First-principles data

| formula | space group | system | method | remark | result | measured |
|---|---|---|---|---|---|---|
| BaSrZr2O6 | Pmm2 | -2% uniaxial strain along [100] | rigid-ion Morse (force field) | doubtful | E(ε) − E(0) 7.164 meV/atom; σ (uniaxial, tension positive) -8.175 GPa | - |
| CaSnO2 | P4mm | fixed PbSnO2 cell | PBEsol+D3(BJ) | - | frequency of the lowest Γ-point optical mode (negative values denote imaginary frequencies) 162.4 cm^-1 | - |
| rock salt ZnTe | - | - | DFT (PBEsol) | - | B0 66 GPa | ZnTe (F-43m): bulk modulus 51 GPa |
| BaSrHfRuO6 | F-43m | - | DFT (PBE) | - | cell volume per atom 13.5 Å3/atom | - |
| Sn2ZrHfO6 | P4/mmm | - | MACE-MPA-0 (machine-learned potential) | without LO-TO splitting | highest optical phonon frequency at Γ 745 cm^-1 | - |
| Sn3Si7 | Imm2 | - | SevenNet-0 (machine-learned potential) | - | cell volume per atom 24.1 Å3/atom | - |
| InAl2N3 | I-4m2 | fixed GaAl2N3 cell | DFT (PBEsol) | - | average nearest-neighbor distance 1.879 Å; In-site bond length averaged over the 4 nearest neighbours 2.063 Å | - |
| VZrCN | R3m | - | DFT (PBEsol) | - | formation energy from the elements -1.09 eV per atom | - |
| NaLuS2 | R-3m | - | DFT (PBE) | - | hole eff. mass (directional harmonic avg.) 0.507 m0 | - |
| GeSb2Se4 | R3m | - | vdW-DF-C09 | - | energy difference ΔE with respect to the I-4m2 phase -98.30 meV/atom | - |
| LaYAl2O6 | P4/mmm | - | PW91 | doubtful: it includes the strain energy of another functional's geometry | formation energy from the elements -3.27 eV per atom | - |
| Ca3SrNb2O9 | P-3m1 | - | DFT (PBEsol) | doubtful | hole eff. mass (directional harmonic avg.) 1.820 m0 | - |
| CdSnSeTe | P3m1 | on the lattice of CdZnSeTe | PET-OMAD-S (machine-learned potential) | - | frequency of the lowest Γ-point optical mode (negative values denote imaginary frequencies) -46.96 cm^-1 | - |
| HfSnS4 | - | 2D sheet | HSEsol | - | E_vac − E_CBM 6.15 eV | - |
| cubic perovskite CsMgF3 | - | under biaxial strain of +1.6% in the (001) plane | PET-MAD-S 1.6 (machine-learned potential) | - | E(ε) − E(0) 2.586 meV/atom; average in-plane stress (tensile positive) 1.686 GPa | - |
| hcp Ir | P63/mmc | - | DFT-LDA | doubtful | ⟨vF⟩ 5.457 10⁵ m/s | - |
| MgHfO3 | R3m | fixed MgTiO3 cell | vdW-DF-cx | - | hole eff. mass (directional harmonic avg.) 1.520 m0 | - |
| TiPtS2Se2 | P3m1 | - | rev-vdW-DF2 | - | formation energy from the elements -0.84 eV per atom | - |
| Bi2Sb2SeTe5 | R3m | - | MACE-MPA-0+D3(BJ) (machine-learned potential) | - | elastic stiffness c44 25.55 GPa; VRH Poisson's ratio 0.291 | - |
| GaB4N3As2 | Cm | - | r²SCAN+D3(BJ) | - | calculated energy gap 0.97 eV | - |
| Al2BN3 | P3m1 | at 6 GPa | HSE06@PBE | - | calculated direct band gap 6.187 eV | - |
| RuIr | P4/mmm | under biaxial strain of +1.5% in the (001) plane | MACE-MPA-0 (machine-learned potential) | - | cell volume per atom 14.5 Å3/atom | - |
| Bi2RuAlO6 | R3 | fixed Bi2RuFeO6 cell | DFT (PBE) | - | magnetization M 0.10 Bohr magnetons per atom | - |
| Hf2TiO6 | I4/mmm | - | DFT (PBEsol) | - | formation energy from the elements -3.36 eV per atom | - |